Calculated properties

## CdAs2 (cadmium diarsenide) (I4_122, no. 98), -0.75% uniaxial strain along [110]
LDA results
computed energy band gap: 0.20 eV
experimental value: unstrained CdAs2 (I4122): band gap 0.99 eV (300 K, optical absorption)

## In3ScZn2O8 (R-3m, no. 166)
MACE-MPA-0 (machine-learned potential) results
GH: 58.54 GPa
Young's modulus (Voigt–Reuss–Hill average): 154.0 GPa
elastic stiffness coefficient c11: 227.3 GPa
elastic stiffness coefficient c12: 100.0 GPa
elastic stiffness coefficient c13: 92.49 GPa
elastic stiffness coefficient c33: 227.3 GPa

## ordered YCuTe1.5S0.5 (Cm, no. 8)
PBEsol results
remark: doubtful: the gap is so narrow that the bands may be inverted
directional harmonic mean hole mass ⟨1/mh*⟩⁻¹: 0.192 m_e

## NbAg2LiSe4 (P-42m, no. 111)
HSE06 results
formation energy per atom: -0.76 eV per atom